{"formula": "Ni5Te2O12", "sg": "R-3", "xc": "r²SCAN+U", "magnetic moment [μ_B/atom]": 0.0}
{"formula": "AuRbF6", "sg": "R-3", "xc": "r²SCAN+rVV10", "density ρ [g/cc]": 5.47, "energy above the convex hull of competing phases [meV/atom]": -184, "cohesive energy [eV per atom]": 2.98}
{"formula": "SnEu3O", "sg": "Pm-3m", "xc": "r²SCAN+rVV10", "cell volume per atom [A^3/atom]": 25}
{"formula": "LaLi2KF6", "sg": "Fm-3m", "xc": "HSE06", "cell volume per atom [A^3/atom]": 11}
{"formula": "HgKCsTe2", "sg": "I-4m2", "xc": "r2SCAN", "cell volume per atom [A^3/atom]": 41}
{"formula": "UNaN2", "sg": "R-3m", "xc": "PBE", "largest local moment [μ_B]": 0.85, "net magnetization [T]": 0.19, "absolute DOS spin polarization at E_F [%]": 100, "energy of the lowest non-ferromagnetic order relative to the ferromagnetic state [meV per magnetic atom]": 0.0}
{"formula": "Sr5CaGe2H4", "sg": "Amm2", "xc": "r²SCANh", "E_f [eV per atom]": -0.6}
{"formula": "AlRbSb2", "sg": "P42/ncm", "xc": "r²SCAN+rVV10", "cell volume per atom [A^3/atom]": 36}
{"formula": "Na2C2O4", "sg": "P21/c", "xc": "r2SCAN", "density ρ [g/cc]": 2.39, "energy above the convex hull of competing phases [meV/atom]": 15, "cohesive energy [eV per atom]": 5.24}
{"formula": "NaCoCrF6", "sg": "R3", "xc": "r²SCAN+U", "largest local moment [μ_B]": 2.64, "net magnetization [T]": 0.62, "energy of the lowest non-ferromagnetic order relative to the ferromagnetic state [meV per magnetic atom]": 2.1}
{"formula": "AgCsO", "sg": "Cmcm", "xc": "derived from G0W0 from HSE06", "E_g(G0W0) − E_g(HSE06) [eV]": 0.84}
{"formula": "Na2C2", "sg": "P21/c", "observed": "Na2C2 (I41/acd): density 1.575 g/cm³ (288 K)", "xc": "r2SCAN", "density ρ [g/cc]": 1.62}
{"formula": "EuTe", "sg": "P63/mmc", "observed": "EuTe (NaCl type, Fm-3m): ordered moment 6.94 μB (for Eu, extrapolated to 0 K)", "xc": "r²SCAN+rVV10", "largest local moment [μ_B]": 6.91, "net magnetization [T]": 0.95, "absolute DOS spin polarization at E_F [%]": 100, "energy of the lowest non-ferromagnetic order relative to the ferromagnetic state [meV per magnetic atom]": 5}
{"formula": "NaRh4As2Te", "sg": "P4/mmm", "xc": "r2SCAN", "shear modulus [GPa]": 44, "Young modulus [GPa]": 117}
{"formula": "InScCs2Br6", "sg": "Fm-3m", "xc": "HSE06", "calculated direct band gap [eV]": 3.02}
{"formula": "TaNa3O4", "sg": "P2/c", "xc": "HSE06", "calculated band gap [eV]": 6.3}
{"formula": "FeO", "sg": "P-4m2", "xc": "r²SCAN+U", "calculated direct band gap [eV]": 1.51}
{"formula": "CaCl2O8", "sg": "I-4", "observed": "CaCl2O8 (Pbca): formation enthalpy -176.09 kcal/mol (298 K)", "xc": "r2SCAN", "E_f [eV per atom]": -0.6}
{"formula": "Ce4B2Cl5", "sg": "Immm", "xc": "r2SCAN", "calculated band gap [eV]": 0.0}
{"formula": "Cr2Na3H9", "sg": "P-3m1", "xc": "r2SCAN", "E_f [eV per atom]": -0.2}
{"formula": "O3-CrLiO2", "observed": "ordered moment 2.68 μB (for Cr, give or take 0.13)", "xc": "r²SCANh", "largest local moment [μ_B]": 2.41, "net magnetization [T]": 0.00, "energy of the lowest non-ferromagnetic order relative to the ferromagnetic state [meV per magnetic atom]": -49}
{"formula": "CdCsI3", "sg": "R-3m", "xc": "HISS", "calculated electronic band gap at the HISS level [eV]": 1.94, "calculated HISS minimum direct gap minus fundamental gap [eV]": 0.00}
{"formula": "Ir5Y2P2", "sg": "R-3m", "xc": "r2SCAN", "magnetic moment [μ_B/atom]": 0.0}
{"formula": "K2Ni3O8", "sg": "P-1", "xc": "r²SCAN+U", "magnetic moment [μ_B/atom]": 0.0}
{"formula": "Tl2O", "sg": "R-3m", "observed": "volume 22.51 Å³/atom (diffraction)", "xc": "r2SCAN", "cell volume per atom [A^3/atom]": 24}
{"formula": "Pb2SrTeO6", "sg": "R-3", "case": "gap: HSE06, wavelength: 589, thickness: 500", "xc": "r²SCAN with independent particles and HSE06's gap, at long wavelengths", "index of refraction n(λ → ∞) at the independent-particle level": 2.13, "zero-frequency birefringence at the independent-particle level": 0.041}
{"formula": "V3KO5", "sg": "P-1", "xc": "r²SCAN+U", "magnetic moment [μ_B/atom]": 0.0}
{"formula": "AlRh3Fe8", "sg": "Pmmm", "xc": "r2SCAN", "cell volume per atom [A^3/atom]": 13}
{"formula": "Th7Fe3", "sg": "P63mc", "xc": "r2SCAN", "magnetic moment [μ_B/atom]": 0.0}
{"formula": "Co2NaSe2", "sg": "P-3m1", "xc": "r2SCAN", "magnetic moment [μ_B/atom]": 0.0}
{"formula": "CsSi2BO6", "sg": "Cc", "xc": "r2SCAN", "E_f [eV per atom]": -2.8}
{"formula": "alpha-Sm", "xc": "optB86b-vdW", "E_f [eV per atom]": 0.0}